DFT results

[PET-OMAD-S (machine-learned potential)] BaGa3Mg (I4mm): volume = 23.4 Å³/atom
[r²SCAN] Cs₄TlI₄Cl (I4, #79), under uniaxial strain of +0.8% in the [100] direction: volume = 53.8 Å³/atom
[GGA-PBEsol] intermetallic LaY₂Cd (P4/mmm, #123): volume = 28.9 Å³/atom
[HSEsol] Ag₂Ge (silver germanide) (P1̄, #2): volume = 17.1 Å³/atom
[GGA-PBEsol] Bi₂InS₄Cl (C2/m, #12): volume = 22.7 Å³/atom
[optB86b-vdW] SrAu3Ga2 (P6/mmm): volume = 20.7 Å³/atom
[PET-OMat-S (machine-learned potential)] Pb₃O₄ (lead oxide) (Pbam, #55): volume = 17.8 Å³/atom; vs expt.: Pb3O4 (P42/mbc): volume 18.20 Å³/atom (293 K, diffraction)
[HSE] HgV2O6 (C2/m): volume = 15.0 Å³/atom; vs expt.: HgV2O6 (Pbca): volume 11.81 Å³/atom (diffraction)